{"compound": "tetragonal HfO₂", "space_group": "P4₂/nmc", "method": "PET-OMAD-S (machine-learned potential)", "volume [Å³ per atom]": 10.9, "measured": "HfO2 (P21/c): volume = 11.53 Å³/atom (diffraction)"}
{"compound": "rhombohedral AsBi₄Ga₃In₂", "space_group": "R3m", "method": "r2SCAN+SOC", "volume [Å³ per atom]": 33.0}
{"compound": "tetragonal AlB₃N₄", "space_group": "P-4m2", "system": "+3% [110] uniaxial strain", "method": "r2SCAN", "volume [Å³ per atom]": 7.0}
{"compound": "AgMg3Zn2", "space_group": "Amm2", "method": "r2SCAN", "volume [Å³ per atom]": 17.6}
{"compound": "LiBiF6", "space_group": "P312", "method": "HISS", "volume [Å³ per atom]": 13.3, "measured": "LiBiF6 (R-3): volume = 13.55 Å³/atom (diffraction)"}
{"compound": "tetragonal Ag₂AuCaY₂", "space_group": "I4mm", "method": "MACE-MPA-0 (machine-learned potential)", "volume [Å³ per atom]": 24.5}
{"compound": "Al5As2Sb3", "space_group": "R-3m", "method": "optB86b-vdW", "volume [Å³ per atom]": 21.6}
{"compound": "tetragonal Al₂Ga₂Mg", "space_group": "I4/mmm", "method": "MACE-MPA-0 (machine-learned potential)", "volume [Å³ per atom]": 18.9}